Calculated properties

Compound	Symmetry	System	observed	Method	Remark	Result
rhombohedral K4P2Zn	R-3m, No. 166	+1% biaxial strain in the (0001) plane	-	r2SCAN	-	computed smallest direct gap 1.366 eV
rhombohedral BaO3Ti	-	+1% biaxial strain in the (0001) plane	unstrained BaO3Ti (R3m): volume = 12.85 Å³/atom (diffraction)	PET-OMat-S (machine-learned potential)	-	volume 13.8 Å³/atom
rhombohedral Si5Sn3	R3m, No. 160	-	-	r2SCAN	-	volume 25.4 Å³/atom
rhombohedral MgTe2Zn	R3m, No. 160	-	-	PBE	-	lowest optical phonon at the zone centre (negative if imaginary) 40.20 cm⁻¹
rhombohedral AsBiGaSb	R3m, No. 160	-	-	PBE	doubtful	mean Fermi velocity 10.59 10⁵ m/s
orthorhombic Ge2SSe	Pmc21, No. 26	+2.4% biaxial strain in the (001) plane, other dimensions held	-	rev-vdW-DF2	-	energy relative to the unstrained cell 7.396 meV/atom; mean in-plane stress, positive in tension 2.114 GPa
L10 AuCu	-	at 1.5 GPa	AuCu (P4/mmm) at ambient pressure: volume = 14.39 Å³/atom (diffraction)	PBE	-	volume 14.8 Å³/atom
tetragonal O6Sr2TiZr	I4/m, No. 87	-	-	PBEsol	-	volume 12.8 Å³/atom
tetragonal LiO3Ta	P4/mbm, No. 127	-	LiO3Ta (R3c): smallest direct gap = 4.9 eV (298 K)	SCAN	-	computed smallest direct gap 3.143 eV
trigonal AlMo4N6Zr	P-3m1, No. 164	-	-	SevenNet-0 (machine-learned potential)	-	bulk modulus 342 GPa
α-N4Si3	P31c, No. 159	-	optical gap = 5.6 eV (powder, diffuse reflectance edge)	RPBE	-	computed smallest direct gap 4.790 eV
hexagonal CHfMoN	P-6, No. 174	at 4 GPa	-	LAK	-	density of states within about 0.4 eV of the Fermi level 0.277 states/eV per atom